Calculated properties

## Hf5Pt4Au [P4/mmm], on the lattice of Ti5Pt4Au
DFT (r2SCAN) results
DOS near EF (about ±0.2 eV): 0.659 states/eV per atom

## As2SSe2 [R-3m]
LAK results
remark: doubtful: it includes the strain energy of another functional's geometry
formation energy per atom: 0.0 eV per atom

## Zr8Rh2FeNi [P4212], -0.75% biaxial strain in the (001) plane
MACE-MPA-0 (machine-learned potential) results
average volume per atom: 19 Å³/atom

## V3Nb5 [P4/mmm]
DFT (r2SCAN) results
average volume per atom: 16 Å³/atom

## Li2CsICl2 [I-42m]
PET-MAD-S 1.6 (machine-learned potential) results
remark: without LO-TO splitting
highest optical phonon frequency at Γ: 381 cm⁻¹

## InNbO4 [C2/c], on the lattice of BiNbO4
DFT (r2SCAN) results
median energy of optical excitations: 6.815 eV

## LaInS2 [R-3m], +1.5% biaxial strain in the (0001) plane
DFT (PBEsol) results
hole effective mass (harmonic mean over directions): 0.347 m0
ΔE vs. the undeformed cell: 2.329 meV atom⁻¹
mean in-plane stress (negative in compression): 0.989 GPa

## Sc2AuGa3 [P3m1]
DFT (r2SCAN) results
formation energy per atom: -0.7 eV per atom

## HgMn3Se3Te [P3m1], no spin
r²SCAN+rVV10 results
energy referenced to the solution from a ferromagnetic initial guess: 2516 meV per Mn atom

## MnNiSe2O8 [P-3m1]
hybrid DFT (HSE06) results
remark: not the ground state
VRH shear modulus G: 32.57 GPa
Hill Young's modulus EH: 87.32 GPa
c11: 179.6 GPa
c12: 88.21 GPa
c13: 55.63 GPa
c33: 106.2 GPa

## TlSbSeTe [R3m]
PET-OMAD-S (machine-learned potential) results
formation energy per atom: -0.3 eV per atom

## Sn [P6/mmm]
DFT (PBEsol) results
average volume per atom: 27 Å³/atom
experiment: Sn (I41/amd): volume 27.05 Å³/atom (diffraction)